Simulation summary

Within rev-vdW-DF2, Ta4Se3S5 [R3m] (remark: doubtful: it includes the strain energy of another functional's geometry) is found to have a relative energy taking the Cm atomic ordering with 58% unlike-species pairs as zero of 2.356 meV/atom. Within DFT (LDA), calcium hexafluorosilicate [R-3] is found to have a formation energy from the elements of -3.81 eV/atom. Experimentally, CaSiF6 (tetragonal) has a formation enthalpy of -2824 kJ/mol, or -3.659 eV/atom (298.15 K). Cd5Hg2STe6 [Cm] (-1.2% biaxial strain in the (001) plane) was studied in DFT-HSE06, where its volume equals 33.4 Å3/atom. LaCoZn3 [Pm-3m] (under 10 GPa pressure) was studied in mTASK, where its electronic density of states near the Fermi level (within about 0.2 eV) equals 0.502 states/eV per atom and its largest local magnetic moment (spin contribution) equals 1.309 μB. Within PBEsol+DMFT, FeCo8 [I4/mmm] is found to have a maximum long-time d-shell magnetic moment in the paramagnetic phase of 1.671 μB, a largest instantaneous d-shell magnetic moment of 2.333 μB and a mass enhancement factor of 2.282. SrMgPt4Sn2 [R-3m] was studied in SevenNet-l3i5 (machine-learned potential), where its volume equals 20.8 Å3/atom. Within MS0, LaYSbP [R3m] is found to have an electronic density of states near the Fermi level (within about 0.2 eV) of 0.130 states/eV per atom. Within LAK, bismuth niobate [C2/c] (remark: doubtful: this method may have relaxed the cell to another structure than the given one) is found to have a volume of 13.9 Å3/atom. Experimentally, BiNbO4 (P-1) has a volume of 13.55 Å³/atom (diffraction). MnFe2Co4Pd2 [P3m1] was studied in DFT-PBEsol, where its volume equals 11.6 Å3/atom. NaCdAsO4 [I-4] was studied in DFT-r2SCAN, where its volume equals 16.5 Å3/atom. As measured, NaCdAsO4 (Pnma) has a volume of 13.66 Å³/atom (293 K, diffraction). scheelite-type lutetium phosphate was studied in DFT-HSE06, where its volume equals 10.5 Å3/atom. Experimentally, LuPO4 (I41/amd) has a volume of 11.40 Å³/atom (diffraction). LaFeSi [P4/nmm] was studied in DFT-r2SCAN, where its electronic density of states near the Fermi level (within about 0.2 eV) equals 0.914 states/eV per atom. RbLi2CrO4 [I-42m] (ferromagnetic (001) planes stacked antiferromagnetically) was studied in DFT-r2SCAN, where its magnetic moment equals 0.00 μB per atom. Ba3FeSn2O9 [P-3m1] (ε_[11-20] = -1.6%, uniaxial) was studied in DFT-PBEsol, where its magnetic moment equals 0.27 μB per atom. Li2HgSiSe4 [Aem2] was studied in DFT-HSE06, where its volume equals 24.4 Å3/atom. Within DFT-PBEsol, Ca2Mg5Si3 [P4mm] is found to have a power reflection coefficient at 589 nm of 57.29 %, a n at 589 nm of 3.665, an imaginary part of the refractive index at 589 nm of 3.545, a n at 193 nm of 0.511 and an imaginary part of the refractive index at 193 nm of 1.864.